Formula  Space group  Case  measured  Theory  Result
Ga3As2Sb  Cmc21  -  -  DFT-r2SCAN  lattice constant a 4.109 Å; lattice constant b 21.32 Å; lattice constant c 6.765 Å; density 5.389 g/cm³; mean distance to the nearest neighbour 2.484 Å
Na2ZrAs2  P-3m1  -  -  DFT-PBEsol  volume 22.7 Å³ per atom
MgZnO2  P-4m2  -1% uniaxial strain along [001]  -  rigid-ion Morse (force field)  energy relative to the unstrained cell 0.132 meV/atom; uniaxial stress, positive in tension -0.343 GPa
Al₆Cu₃ScHf₂  C2/m  -  -  DFT-PBEsol  bulk modulus 115 GPa
Zr2TiS3H3I3  Cm  -  -  r²SCAN+D3(BJ)  density 5.199 g/cm³; mean distance to the nearest neighbour 2.346 Å; lattice constant a 6.203 Å; lattice constant b 10.74 Å; lattice constant c 7.113 Å; β of the conventional cell 106.9 °
NiPdF₆  R3̄  -  -  DFT-HSE06  largest spin moment on one atom 1.766 μB
Pd  Fm-3m  -0.8% uniaxial strain along [111]  unstrained Pd (Fm-3m): volume = 14.71 Å³/atom (diffraction)  DFT-HSE06  volume 14.9 Å³ per atom
Sn₂Ir₃Ti₃Li₃Si  Imm2  -  -  mBEEF  energy of mixing from LiTiIrSn and LiTiIrSi in the F-43m structure 7.140 meV/atom